First-principles data

Crystal & Space group & System & Theory & Remark & Calculated band gap [eV] & measured \\
\hline
Ti$_2$Fe$_4$SnC & No. 123 & - & LDA & - & 0.00 & - \\
InCu$_7$O$_4$ & No. 12 & -2% biaxial strain parallel to (100) & PBEsol & - & 0.20 & - \\
Sn4Ge2Se3Te3 & P3m1 & +4.5% shear strain between [0001] and [11-20] & LDA & doubtful: the gap is so narrow that the bands may be crossed or inverted & 0.07 & - \\
ordered Mg$_{0.25}$Zn$_{0.75}$O & No. 156 & +1% biaxial strain parallel to (0001), zero out-of-plane strain & HSE06@PBE & - & 2.95 & Mg0.25Zn0.75O (alloy, wurtzite, P63mc): band gap = 3.8 eV (film, 300 K, optical absorption) \\
tetragonal perovskite PbTiO$_3$ & - & -1.5% biaxial strain parallel to (100) & PBE0 & - & 3.51 & - \\
Ba$_2$Fe$_4$P$_3$Br$_3$ & No. 38 & uniaxially strained by +3% along [100], zero transverse strain & PBEsol & - & 0.00 & - \\
TiNbO$_4$ & No. 51 & -0.75% [010] uniaxial strain & r²SCAN & - & 0.00 & - \\
ScAu$_2$CrO$_4$ & No. 164 & - & WC & - & 1.00 & - \\
ordered Sc$_{0.5}$In$_{0.5}$N & No. 156 & - & r²SCAN & - & 1.44 & - \\
t-HfO$_2$ & - & - & GW (G0W0@PBE) & - & 6.33 & HfO2 (phase not stated): band gap = 6.0 eV (gate oxide) \\
Pb$_2$HfSnO$_6$ & No. 99 & +1% biaxial strain parallel to (001) & HSE06@PBE & - & 3.56 & - \\
SnO & No. 31 & +1% biaxial strain parallel to (010) & GW (G0W0@PBE) & - & 2.00 & unstrained SnO (P4/nmm): band gap = 0.7 eV (indirect, approximate) \\
Ga$_3$AlN$_3$P & No. 156 & -0.75% biaxial strain parallel to (0001) & PBE & - & 0.00 & - \\
cubic perovskite LaGaO$_3$ & - & - & r²SCAN & - & 3.83 & LaGaO3 (orthorhombic perovskite, Pnma): band gap = 4.4 eV \\
CdPb$_3$O$_4$ & No. 99 & - & PBEsol+D3(BJ) & - & 1.29 & - \\
ordered Ga$_{0.5}$Al$_{0.5}$N & No. 156 & ordered P3m1 structure with 38% unlike-atom pairs & HSE06@PBE & - & 3.90 & - \\
NiBN$_2$ & No. 187 & - & TPSS & - & 0.00 & - \\
BiSbSeTe$_2$ & No. 6 & +4.5% shear, axes [010] and [100] & PBE+D3(BJ) & doubtful: the gap is so narrow that the bands may be crossed or inverted & 0.09 & - \\
Nb$_2$CN & No. 25 & -1% biaxial strain parallel to (100) & PBE & - & 0.00 & - \\
CdZnSSe & No. 156 & - & HSE06@PBE & - & 2.19 & Cd0.5Zn0.5S0.5Se0.5 (wurtzite, P63mc): band gap = 2.43 eV (film, 300 K, optical transmission) \\
LaY$_3$O$_6$ & No. 8 & uniaxially strained by +1.6% along [001], zero transverse strain & LDA & - & 3.88 & - \\
ordered In$_{0.5}$Ga$_{0.5}$Se & - & two-dimensional structure & revTPSS & - & 1.91 & - \\
GeBi2Te4 & R-3m & +2% biaxial strain in the (0001) plane, other dimensions held & LDA & - & 0.41 & unstrained GeBi2Te4 (R-3m): band gap = 0.2 eV \\
Y2O3 & P6/mmm & - & LAK & - & 2.16 & Y2O3 (Ia-3): band gap = 5.6 eV (approximate value) \\